Calculated properties

## RuTeSe (Pmn2_1, orthorhombic)
r2SCAN results
G_Hill: 79.95 GPa
Hill-averaged Young's modulus: 197.7 GPa
Poisson's ratio ν_H in the Hill approximation: 0.237
polycrystalline longitudinal sound velocity: 5.316 km s⁻¹
transverse sound velocity v_t of the polycrystalline aggregate: 3.123 km s⁻¹

## SrCaHf2O6 (Imm2)
SevenNet-l3i5+D3(BJ) (machine-learned potential) results
G_Hill: 84.69 GPa
Hill-averaged Young's modulus: 216.8 GPa
Poisson's ratio ν_H in the Hill approximation: 0.280
polycrystalline longitudinal sound velocity: 6.175 km s⁻¹
transverse sound velocity v_t of the polycrystalline aggregate: 3.414 km s⁻¹
Debye temperature from elastic constants: 478.3 K

## HfTi2Mo3N6 (P3m1, trigonal)
PET-OMAD-S (machine-learned potential) results
G_Hill: 173.9 GPa
Hill-averaged Young's modulus: 437.5 GPa
elastic stiffness coefficient c11: 473.1 GPa
elastic stiffness coefficient c12: 160.2 GPa
elastic stiffness coefficient c13: 214.6 GPa
elastic stiffness coefficient c33: 622.7 GPa

## TaSbO5 (Pmc21)
PET-MAD-S 1.6 (machine-learned potential) results
G_Hill: 29.34 GPa
Hill-averaged Young's modulus: 69.60 GPa

## ZnTe (P6422)
PBEsol results
G_Hill: 29.35 GPa
Hill-averaged Young's modulus: 74.93 GPa
ΔE relative to the WZ phase: 121.4 meV per atom
Poisson's ratio ν_H in the Hill approximation: 0.277
polycrystalline longitudinal sound velocity: 3.862 km s⁻¹
transverse sound velocity v_t of the polycrystalline aggregate: 2.146 km s⁻¹
measured: ZnTe (F-43m): shear modulus = 23.4 GPa, Young's modulus = 61 GPa (literature aggregate value), Poisson's ratio = 0.3, longitudinal speed of sound = 3.8 km/s (298 K)

## gamma-titanium monoaluminide
SevenNet-0 (machine-learned potential) results
G_Hill: 24.63 GPa
Hill-averaged Young's modulus: 68.84 GPa
elastic stiffness coefficient c11: 134.4 GPa
elastic stiffness coefficient c12: 93.60 GPa
elastic stiffness coefficient c13: 101.5 GPa
elastic stiffness coefficient c33: 152.8 GPa
measured: TiAl (γ, P4/mmm): shear modulus = 75.7 GPa (298 K), Young's modulus = 175 GPa

## Sn3Si2C (I-4m2, tetragonal)
SevenNet-l3i5 (machine-learned potential) results
G_Hill: 25.02 GPa
Hill-averaged Young's modulus: 66.33 GPa
elastic stiffness coefficient c11: 85.34 GPa
elastic stiffness coefficient c12: 44.89 GPa
elastic stiffness coefficient c13: 52.71 GPa
elastic stiffness coefficient c33: 105.6 GPa

## HgAl2Se4 (Fd-3m, cubic)
PET-OMAD-S (machine-learned potential) results
G_Hill: 30.21 GPa
Hill-averaged Young's modulus: 79.05 GPa
elastic stiffness coefficient c11: 85.52 GPa
elastic stiffness coefficient c12: 60.26 GPa
elastic stiffness coefficient c44: 53.45 GPa
Poisson's ratio ν_H in the Hill approximation: 0.308

## ZrGeO4 (I-4m2)
PBE results
G_Hill: 50.99 GPa
Hill-averaged Young's modulus: 138.2 GPa
elastic stiffness coefficient c11: 272.4 GPa
elastic stiffness coefficient c12: 87.54 GPa
elastic stiffness coefficient c13: 121.4 GPa

## β-stannous telluride
LDA results
G_Hill: 34.22 GPa
Hill-averaged Young's modulus: 83.33 GPa
elastic stiffness coefficient c11: 143.2 GPa
elastic stiffness coefficient c12: 2.22 GPa
elastic stiffness coefficient c44: 20.12 GPa
Poisson's ratio ν_H in the Hill approximation: 0.218
measured: shear modulus = 20.8 GPa (isotropic average of measured elastic constants), Young's modulus = 51.2 GPa (ultrasonic pulse echo), C11 = 109.3 GPa (298 K), C12 = 7.5 GPa (298 K), C44 = 9.69 GPa (298 K), Poisson's ratio = 0.267 (isotropic average of measured elastic constants)

## Cd3ZnSe4 (P21)
PET-OMAD-S+D3(BJ) (machine-learned potential) results
G_Hill: 16.14 GPa
Hill-averaged Young's modulus: 44.32 GPa
Poisson's ratio ν_H in the Hill approximation: 0.373
polycrystalline longitudinal sound velocity: 3.708 km s⁻¹
transverse sound velocity v_t of the polycrystalline aggregate: 1.668 km s⁻¹
Debye temperature from elastic constants: 189.8 K

## Ba4As2O (I4/mmm, tetragonal), on the lattice of Ba4Sb2O
PBEsol results
G_Hill: 18.42 GPa
Hill-averaged Young's modulus: 45.25 GPa
elastic stiffness coefficient c11: 68.36 GPa
elastic stiffness coefficient c12: 10.28 GPa
elastic stiffness coefficient c13: 12.63 GPa

## Zr3Ti4N7 (C2/m, monoclinic)
PET-OMAD-S (machine-learned potential) results
G_Hill: 138.0 GPa
Hill-averaged Young's modulus: 349.2 GPa

## HfNb3C4 (P-43m, cubic)
PET-OMAD-S (machine-learned potential) results
G_Hill: 57.10 GPa
Hill-averaged Young's modulus: 155.9 GPa
elastic stiffness coefficient c11: 247.3 GPa
elastic stiffness coefficient c12: 165.9 GPa
elastic stiffness coefficient c44: 71.64 GPa
Poisson's ratio ν_H in the Hill approximation: 0.365

## Ta2NbN3 (P-6)
PET-OMat-S (machine-learned potential) results
G_Hill: 175.4 GPa
Hill-averaged Young's modulus: 440.2 GPa
elastic stiffness coefficient c11: 504.3 GPa
elastic stiffness coefficient c12: 213.0 GPa
elastic stiffness coefficient c13: 159.9 GPa
elastic stiffness coefficient c33: 622.8 GPa

## ordered TiS1.75Se0.25 (R3m, rhombohedral)
PBE results
remark: doubtful
G_Hill: 26.41 GPa
Hill-averaged Young's modulus: 65.89 GPa
elastic stiffness coefficient c11: 82.10 GPa
elastic stiffness coefficient c12: 26.30 GPa
elastic stiffness coefficient c13: 20.83 GPa
elastic stiffness coefficient c33: 91.36 GPa

## K2TaNbS6 (P4/mmm, tetragonal)
SevenNet-l3i5 (machine-learned potential) results
G_Hill: 31.85 GPa
Hill-averaged Young's modulus: 83.74 GPa
elastic stiffness coefficient c11: 148.1 GPa
elastic stiffness coefficient c12: 39.14 GPa
elastic stiffness coefficient c13: 38.83 GPa
elastic stiffness coefficient c33: 147.6 GPa

## SnSi2Ge3 (I-4m2)
MACE-MPA-0 (machine-learned potential) results
G_Hill: 28.15 GPa
Hill-averaged Young's modulus: 73.61 GPa
elastic stiffness coefficient c11: 106.8 GPa
elastic stiffness coefficient c12: 35.67 GPa
elastic stiffness coefficient c13: 50.68 GPa
elastic stiffness coefficient c33: 86.38 GPa

## Y2ScInN4 (I-4m2, tetragonal)
PET-MAD-S 1.6 (machine-learned potential) results
G_Hill: 112.5 GPa
Hill-averaged Young's modulus: 277.9 GPa
elastic stiffness coefficient c11: 316.6 GPa
elastic stiffness coefficient c12: 89.78 GPa
elastic stiffness coefficient c13: 109.2 GPa
elastic stiffness coefficient c33: 321.8 GPa

## Cd3AsP (Cmme, orthorhombic)
PET-MAD-S 1.6 (machine-learned potential) results
G_Hill: 20.09 GPa
Hill-averaged Young's modulus: 53.95 GPa

## Hg2SSe (P3m1)
Stillinger-Weber (force field) results
G_Hill: 21.30 GPa
Hill-averaged Young's modulus: 57.09 GPa
elastic stiffness coefficient c11: 89.76 GPa
elastic stiffness coefficient c12: 46.86 GPa
elastic stiffness coefficient c13: 42.13 GPa
elastic stiffness coefficient c33: 93.58 GPa

## ordered ZnS0.5Te0.5 (P3m1, trigonal)
PBEsol results
G_Hill: 27.10 GPa
Hill-averaged Young's modulus: 70.70 GPa
elastic stiffness coefficient c11: 97.82 GPa
elastic stiffness coefficient c12: 43.28 GPa
elastic stiffness coefficient c13: 35.15 GPa

## CrTiMoN3 (P3m1, trigonal)
PET-OMat-S (machine-learned potential) results
G_Hill: 89.99 GPa
Hill-averaged Young's modulus: 241.4 GPa
elastic stiffness coefficient c11: 386.4 GPa
elastic stiffness coefficient c12: 155.3 GPa
elastic stiffness coefficient c13: 212.1 GPa
elastic stiffness coefficient c33: 349.4 GPa

## TiMoNi4 (F-43m, cubic)
PET-OMat-S (machine-learned potential) results
G_Hill: 91.74 GPa
Hill-averaged Young's modulus: 238.2 GPa
elastic stiffness coefficient c11: 300.8 GPa
elastic stiffness coefficient c12: 144.8 GPa
elastic stiffness coefficient c44: 102.3 GPa
Poisson's ratio ν_H in the Hill approximation: 0.298

## In4AlSb5 (R3m)
PET-MAD-S 1.6+D3(BJ) (machine-learned potential) results
G_Hill: 22.10 GPa
Hill-averaged Young's modulus: 57.17 GPa
elastic stiffness coefficient c11: 79.90 GPa
elastic stiffness coefficient c12: 31.14 GPa
elastic stiffness coefficient c13: 26.56 GPa
elastic stiffness coefficient c33: 87.04 GPa

## Sn2Si2CGe3 (R3m)
PET-MAD-S 1.6 (machine-learned potential) results
G_Hill: 42.05 GPa
Hill-averaged Young's modulus: 105.9 GPa
elastic stiffness coefficient c11: 133.0 GPa
elastic stiffness coefficient c12: 42.73 GPa
elastic stiffness coefficient c13: 37.64 GPa
elastic stiffness coefficient c33: 159.4 GPa

## ordered AlAs0.2Sb0.8 (Imm2, orthorhombic)
SevenNet-0+D3(BJ) (machine-learned potential) results
G_Hill: 19.43 GPa
Hill-averaged Young's modulus: 52.42 GPa
Poisson's ratio ν_H in the Hill approximation: 0.349
Vickers hardness predicted by an empirical model: 2.934 GPa
polycrystalline longitudinal sound velocity: 4.476 km s⁻¹
transverse sound velocity v_t of the polycrystalline aggregate: 2.155 km s⁻¹

## V2HfCN2 (P3m1)
MACE-MPA-0 (machine-learned potential) results
G_Hill: 132.9 GPa
Hill-averaged Young's modulus: 341.8 GPa
elastic stiffness coefficient c11: 433.2 GPa
elastic stiffness coefficient c12: 175.7 GPa
elastic stiffness coefficient c13: 191.1 GPa
elastic stiffness coefficient c33: 409.5 GPa

## C3Si3N8 (R3)
PET-OMat-S+D3(BJ) (machine-learned potential) results
G_Hill: 124.8 GPa
Hill-averaged Young's modulus: 315.9 GPa
elastic stiffness coefficient c11: 511.6 GPa
elastic stiffness coefficient c12: 157.8 GPa
elastic stiffness coefficient c13: 149.9 GPa
elastic stiffness coefficient c33: 233.3 GPa

## CuNi3Ag2Sn2 (Pmm2, orthorhombic)
SevenNet-l3i5 (machine-learned potential) results
G_Hill: 27.98 GPa
Hill-averaged Young's modulus: 77.97 GPa
Poisson's ratio ν_H in the Hill approximation: 0.394
polycrystalline longitudinal sound velocity: 4.098 km s⁻¹
transverse sound velocity v_t of the polycrystalline aggregate: 1.717 km s⁻¹
Debye temperature from elastic constants: 233.7 K

## Al4TeSeS2 (P3m1, trigonal)
SevenNet-l3i5+D3(BJ) (machine-learned potential) results
G_Hill: 12.40 GPa
Hill-averaged Young's modulus: 32.16 GPa
elastic stiffness coefficient c11: 72.22 GPa
elastic stiffness coefficient c12: 24.22 GPa
elastic stiffness coefficient c13: 9.28 GPa
elastic stiffness coefficient c33: 31.95 GPa

## GeS (R3m)
PBE results
G_Hill: 26.30 GPa
Hill-averaged Young's modulus: 63.96 GPa
elastic stiffness coefficient c11: 102.0 GPa
elastic stiffness coefficient c12: 28.49 GPa
elastic stiffness coefficient c13: 23.60 GPa